ScInGa2O6 (R3, #146), -2.4% uniaxial strain along [1-100] | DFT-PBEsol | strain energy 4.564 meV atom⁻¹ | uniaxial stress σ (positive in tension) -5.414 GPa
TiGeO4 (Cmmm) | DFT-PBEsol | cell volume per atom 10.1 Å³/atom
Ti3TaSi4 (Pmmm, #47) | DFT-PBE | lowest optical-branch frequency at the BZ center (negative for an imaginary mode) 59.10 cm⁻¹
MoReS4, isolated sheet | DFT-PBE | WF 4.46 eV
HfZr2N3 (Cmcm, #63), -2% biaxial strain in the (001) plane | DFT-PBEsol | cell volume per atom 11.3 Å³/atom
ordered Cd0.5Hg0.5Te (P-6m2, #187) | revTPSS | computed energy gap 0.00 eV
TiVC2 (P4/mmm), on the lattice of TiNbC2 | DFT-PBE | average nearest-neighbour interatomic distance 2.200 Å | mean distance between the vanadium site and the 6 closest atoms 2.208 Å
LiSi (Fd-3m) | DFT-PBEsol | E_f 0.03 eV atom⁻¹ [expt.: LiSi (I41/a): formation enthalpy = -37 kJ/mol (at 298 K, from hydrogen sorption equilibria)]
WReSe4 (P21/m, #11) | r²SCAN+rVV10 | density of states within about 0.4 eV of the Fermi energy 0.289 states/eV per atom
Nb2PtCu (P4/mmm, #123) | DFT-PBE | crystallographic density Dx 11.39 g/cc | average nearest-neighbour interatomic distance 2.704 Å | length of lattice vector a 3.444 Å | lattice parameter c 5.463 Å | mean distance between the niobium site and the 14 closest atoms 2.970 Å
marshite (CuI) | DFT-PBE | cell volume per atom 28.5 Å³/atom [expt.: volume = 29.08 Å³/atom (diffraction)]
NaMgBO3 (C2/c, #15) | DFT-PBEsol (remark: doubtful) | mh* (harmonic average over directions) 1.614 mₑ
anatase IrO2 | r²SCAN+D3(BJ) | cell volume per atom 12.0 Å³/atom [expt.: IrO2 (P42/mnm): volume = 10.68 Å³/atom (diffraction)]
polar orthorhombic ZrO2 | DFT-PBEsol | ΔE relative to P21/c 18.48 meV atom⁻¹
VW2GeSi5 (I4mm, #107) | DFT-PBE | length of lattice vector a 3.220 Å | lattice parameter c 23.80 Å | crystallographic density Dx 8.504 g/cc | average nearest-neighbour interatomic distance 2.597 Å
YPdZnAl (F-43m, #216) | MACE-MPA-0 (machine-learned potential) | lowest optical-branch frequency at the BZ center (negative for an imaginary mode) 76.72 cm⁻¹